r2SCAN predicts that orthorhombic Si (elemental silicon) in #63 (remark: doubtful) has an electronic density of states near the Fermi level (within about 0.4 eV) of 0.363 states/eV per atom. PBEsol predicts that AsInO3 in Pnma has a bulk elastic modulus of 119 GPa. vdW-DF2 gives rhombohedral C₃NV₂Zr₂ in #166 a cell volume per atom of 11 Å³ per atom. PBEsol gives Mg5Se4Te in I4/mmm a calculated smallest valence-to-conduction band gap at the same k-point of 1.513 eV. HSE06 predicts that orthorhombic As₂SbSn₄ in #42 has an electronic density of states near the Fermi level (within about 0.4 eV) of 0.284 states/eV per atom. PBEsol+D3 gives monoclinic As₂Ge₃Sb in #12 (remark: doubtful: it relaxed to a cell whose proportions differ from the given one's by over 8%) a formation energy per atom of 0.0 eV per atom. vdW-DF3-opt1 gives La2Fe2CoPtB4 in C222 (+0.75% uniaxial strain along [001]) an electronic density of states near the Fermi level (within about 0.2 eV) of 0.493 states/eV per atom. HSE06 gives trigonal Mo₂S₇SeSn₂ in #156 (at 1 GPa) a calculated band gap of 0.0 eV. PET-OMAD-S (machine-learned potential) gives orthorhombic Ag₂BaGeSe₂Te₂ in #42 a formation energy per atom of -0.6 eV per atom. r2SCAN predicts that tetragonal MnS (manganous sulfide) in #136 (at 5 GPa) has a magnetic moment per atom of 0.0 Bohr magnetons per atom. r2SCAN predicts that orthorhombic titanium selenide Ti₃Se in #63 has a cell volume per atom of 16 Å³ per atom. r2SCAN gives AgInSe2 in P42/m an electron effective mass m* of 0.41 m_0. rev-vdW-DF2 predicts that trigonal NbS₂Se₄V₂ in #156 (no spin) has a cell volume per atom of 20 Å³ per atom. PBEsol predicts that monoclinic intermetallic NbTa₄Mo in #12 has a cell volume per atom of 17 Å³ per atom. MACE-MPA-0 (machine-learned potential) gives rhombohedral As₃B₅PSb in #160 (-0.5% biaxial strain in the (0001) plane) a cell volume per atom of 14 Å³ per atom. RPA@PBEsol predicts that orthorhombic intermetallic VPt₃ in #59 (remark: doubtful: it includes the strain energy of another functional's geometry) has an E − E(Pm3̄m) of -20.49 meV atom⁻¹. PBEsol predicts that monoclinic intermetallic Pd₈Sn₂Bi in #12 (-0.8% uniaxial strain along [100]) has an electronic density of states near the Fermi level (within about 0.4 eV) of 0.473 states/eV per atom, a strain energy per atom of 0.318 meV atom⁻¹ and a uniaxial normal stress (compression negative) of -0.689 GPa. HSE06 gives rhombohedral calcium indium tin oxide CaIn₂SnO₆ in #148 (remark: doubtful: it includes the strain energy of another functional's geometry) a formation energy per atom of -2.0 eV per atom. r2SCAN+D4 predicts that orthorhombic Al₂As₂GaP in #44 has a cell volume per atom of 22 Å³ per atom. PBEsol+D3(BJ) predicts that trigonal gold tin antimonide AuSnSb in #156 has an electronic density of states near the Fermi level (within about 0.2 eV) of 0.453 states/eV per atom and a ⟨vF⟩ of 10.87 10⁵ m/s. rev-vdW-DF2 gives 1T-moly disulfide (at 1 GPa) an electronic density of states near the Fermi level (within about 0.2 eV) of 0.436 states/eV per atom and a ⟨vF⟩ of 3.849 10⁵ m/s. r2SCAN predicts that BaCa3O4 in Cmmm has a calculated band gap of 3.2 eV. AM05 predicts that tetragonal BiTaO₄ (bismuth orthotantalate) in #141 has a cell volume per atom of 16 Å³ per atom. Experiment gives BiTaO4 (Pnna) a volume of 13.72 Å³/atom (diffraction). HSE06 predicts that NiAu2InBi in P3m1 (on the lattice of PdAu2InBi) has an electronic density of states near the Fermi level (within about 0.2 eV) of 0.435 states/eV per atom.